DFT results

## TlLiCd3O4 (Cm), on the lattice of CsLiCd3O4
MACE-MPA-0 (machine-learned potential) results
remark: without LO-TO splitting
highest zone-center phonon: 451 cm⁻¹

## Hf₂TaSe₄Te₂ (P3m1), -1% strain applied along the [11̄00] axis
HSE06+D3(BJ) results
volume: 23.7 Å³ per atom

## CdSc₂SeTe₃ (P1)
DFT (LDA) results
hole mass (harmonic mean over directions): 1.534 m_e
shear modulus (Hill average): 8.08 GPa
Young's modulus (Hill average): 21.95 GPa
Poisson's ratio (Hill average): 0.358
longitudinal speed of sound in a polycrystal: 2.738 km/s

## Li2SnO3 (Cmmm), +1.2% uniaxial strain along [100]
DFT-r2SCAN results
lowest optical phonon at the zone centre (negative if imaginary): 252.7 cm⁻¹

## FrCsAt2 (P4/mmm), +1.6% biaxial strain in the (001) plane, other dimensions held
DFT-r2SCAN results
remark: without LO-TO splitting
highest zone-center phonon: 48 cm⁻¹

## CuAlSnSe₄ (I4̄), +2% biaxial strain in (001), no Poisson relaxation
DD-RSH-CAM results
calculated band gap: 2.23 eV
experiment: unstrained CuAlSnSe4 (tetragonal): band gap 1.9 eV

## MgNbVO₂F₈ (Cm), uniaxial ε_[100] = +3.6%, ε⊥ = 0
r2SCAN+rVV10 results
energy relative to the unstrained cell: 3.146 meV/atom
uniaxial stress, positive in tension: 1.878 GPa

## MgLiCuSnSe₄ (I4̄)
DFT-PBEsol results
formation energy: -0.70 eV per atom

## RbNa4CuO2Se (P4/mmm)
DFT (LDA) results
electron effective mass: 0.58 electron masses

## kesterite-type Cu₂ZnSnS₄, +3.6% isotropic strain within the (001) plane
vdW-DF3-opt1 results
volume: 20.1 Å³ per atom
experiment: unstrained Cu2ZnSnS4 (I-4): volume 20.02 Å³/atom (293 K, diffraction)

## Al₆As₅Sb (P3m1)
DFT-PBEsol results
volume: 23.9 Å³ per atom

## cubic BAs (F-43m), -1% uniaxial strain along [001]
SCAN+rVV10 results
volume: 13.5 Å³ per atom
experiment: unstrained BAs (F-43m): volume 13.63 Å³/atom (diffraction)

## SbS₂ (C2/m)
DFT (LDA) results
volume: 21.5 Å³ per atom

## Sb₃AsO₄F₄ (P1)
HSE06+D3(BJ) results
volume: 16.9 Å³ per atom

## Zr₂Pd₂LiAg (Amm2)
DFT-PBEsol results
formation energy: -0.41 eV per atom

## Fe₂Co₃Sn (P3̄m1)
SevenNet-l3i5 (machine-learned potential) results
formation energy: -0.06 eV per atom

## TaV₅ (Cmmm)
DFT (LDA) results
density of states within about 0.2 eV of the Fermi level: 1.662 states/eV per atom

## CaGa₂Sb₂O₇ (R32)
DFT-HSE06 results
lowest optical phonon at the zone centre (negative if imaginary): 42.99 cm⁻¹

## TaRuNiAl (P4mm)
AM05 results
formation energy: -0.44 eV per atom

## Zr₄C₂SSe (P6̄m2)
DFT (LDA) results
formation energy: -1.45 eV per atom

## Mg₃La₃Sc₃CdIn₂ (Imm2)
DFT-r2SCAN results
calculated band gap: 0.00 eV

## K₃H₃BrCl₂I₃ (P1)
DFT-r2SCAN results
mean electronic relative permittivity: 2.459
long-wavelength refractive index (mean over directions): 1.568

## Y₃Ag₂ (Cmmm)
SOGGA results
formation energy: -0.19 eV per atom

## Hf₃TiZr₄N₂ (Fmmm)
DFT-r2SCAN results
density: 8.992 g/cm³
mean distance to the nearest neighbour: 2.388 Å
lattice constant a: 8.628 Å
lattice constant b: 8.995 Å
lattice constant c: 9.292 Å
mean distance from Hf to its 2 nearest neighbours: 2.241 Å